Calculated properties

When BiSBr (Pnma) is measured, the formation enthalpy is -168 kJ/mol, or -0.581 eV per atom (give or take 0.02, at 298 K, from decomposition pressures). With r²SCAN+rVV10, we obtain for BiSBr (space group C2/m) a formation energy of -0.62 eV/atom.